DFT results

Within DFT-HSE06, Cd<sub>3</sub>BeS<sub>2</sub>Te<sub>2</sub> (Pm, no. 6) is found to have a volume of 26.9 Å³/atom. Within DFT-PBEsol, HfV<sub>2</sub>C (Cmcm, no. 63) is found to have a volume of 12.4 Å³/atom. Within DFT-PBEsol, MnCoZn<sub>2</sub> (I4/mmm, no. 139) (at 3 GPa) is found to have a volume of 12.0 Å³/atom. Within PET-MAD-S 1.6+D3(BJ) (machine-learned potential), NaLi<sub>2</sub>AgI<sub>4</sub> (Ama2, no. 40) is found to have a volume of 34.6 Å³/atom. Within vdW-DF3-opt1, Y<sub>2</sub>BiO<sub>2</sub> (I4/mmm, no. 139) is found to have a volume of 19.7 Å³/atom. Within DFT-r2SCAN, HfZrAg (P4/mmm, no. 123) is found to have a volume of 20.8 Å³/atom. Within PET-OMAD-S+D3(BJ) (machine-learned potential), BiGaSO<sub>6</sub> (P312, no. 149) is found to have a volume of 11.1 Å³/atom. Within SCAN, purple plague (AuAl<sub>2</sub>) is found to have a volume of 17.7 Å³/atom. Experiment gives it a volume of 18.00 Å³/atom (diffraction). Within DFT-r2SCAN, NiAsO<sub>2</sub> (P1, no. 1) (spins ferromagnetic) is found to have a volume of 12.8 Å³/atom. UIrGa<sub>5</sub> (P4/mmm, no. 123) was studied in MS0, where its volume equals 17.3 Å³/atom. Experimentally, it has a volume of 17.96 Å³/atom (diffraction). Mn<sub>2</sub>Au<sub>3</sub> (I4/mmm, no. 139) (+2% biaxial strain in the (001) plane) was studied in MACE-MPA-0 (machine-learned potential), where its volume equals 17.3 Å³/atom. Cs3AgH4 (Imm2) was studied in DFT-r2SCAN, where its volume equals 25.4 Å³/atom. Ga<sub>7</sub>N<sub>3</sub>As<sub>3</sub>Sb (Imm2, no. 44) (-1% uniaxial strain along [100]) was studied in DFT-r2SCAN, where its volume equals 17.9 Å³/atom. Within DFT-r2SCAN, Pd<sub>5</sub>AuIn<sub>4</sub> (P4/mmm, no. 123) is found to have a volume of 17.2 Å³/atom. Within DFT-PBEsol, Ni4In (Imma) is found to have a volume of 12.2 Å³/atom. Within DFT-r2SCAN, LaWO<sub>4</sub> (Cmmm, no. 65) is found to have a volume of 14.5 Å³/atom.